First-principles data

CsKNaP in No. 164 by HSE06 → calculated lowest direct bandgap 0.753 eV
Ba2CoSn in R3m by PBEsol (remark: without LO-TO splitting) → highest Γ-point phonon frequency 198 cm-1
ordered FeSn0.5Ge0.5 in No. 123 by r2SCAN+SOC → mean density of states in a window of roughly ±0.2 eV centred on E_F 0.375 states/eV per atom
Ba2SrTl3S3Cl3 in Cm by r2SCAN+rVV10 → average distance from Sr to its 6 nearest neighbors 2.941 Å, average distance from Ba to its 6 nearest neighbors 3.095 Å
BN in No. 187, ε = -4.5% along [1-100], all other strain components zero by rVV10 (remark: without LO-TO splitting) → highest Γ-point phonon frequency 1481 cm-1 [measured: unstrained BN (hexagonal, AA' stacking, P63/mmc): highest zone-centre phonon = 1366 cm⁻¹ (Raman spectroscopy)]
AgMnInS3 in No. 1, biaxially strained by +2% in the (001) plane by Hartree-Fock → magnetic moment 0.0 μB/atom
Li2TiF6 in No. 225 by r2SCAN → photon energy at which the absorption coefficient reaches 10 μm⁻¹ 5.658 eV, reflectivity at 589 nm 5.131 %, real part of the complex refractive index at 589 nm 1.586, extinction coefficient κ (λ = 589 nm) 0.000, real part of the complex refractive index at 193 nm 1.771, extinction coefficient κ (λ = 193 nm) 0.823
VRuIrGa in No. 216, under 4.5 GPa by r2SCAN → magnetic moment 0.3 μB/atom
PtAu in No. 194 by r2SCAN → basal-plane resistivity scaling figure of merit (ρ_0λ) 7.388 10⁻¹⁶ Ω m², ρ_0 × λ (∥ c) 12.80 10⁻¹⁶ Ω m², E − E(CuPt-type) 15.56 meV/atom
diamond cubic Sn, uniaxially strained by -1% along [110] by r2SCAN → mean density of states in a window of roughly ±0.2 eV centred on E_F 0.030 states/eV per atom, strain energy per atom 0.720 meV/atom, axial stress under uniaxial loading (tensile positive) -0.656 GPa
Ti4Cd3 in P6/mmm by r2SCAN+D3(BJ) (remark: doubtful) → mean density of states in a window of roughly ±0.2 eV centred on E_F 0.822 states/eV per atom, near-E_F spin polarization -0.57 %, highest spin magnetic moment among all atomic sites 0.849 Bohr magnetons
KCa2InBr6 in R3 by PBEsol (remark: without LO-TO splitting) → highest Γ-point phonon frequency 199 cm-1
Zr2SnPtS8 in P3m1 by LDA → average electron effective mass 0.56 m₀
LiRhTe2 in R-3m by PET-MAD-S 1.6 (machine-learned potential) → lowest Γ-point phonon frequency excluding acoustic modes (imaginary reported as negative) 101.2 cm-1
PtGeTe in No. 31 by PET-MAD-S 1.6 (machine-learned potential) → lowest Γ-point phonon frequency excluding acoustic modes (imaginary reported as negative) 81.54 cm-1
CuO in No. 62 by rVV10 → mean atomic volume 11 Å^3/atom [measured: CuO (C2/c): volume = 10.11 Å³/atom (diffraction)]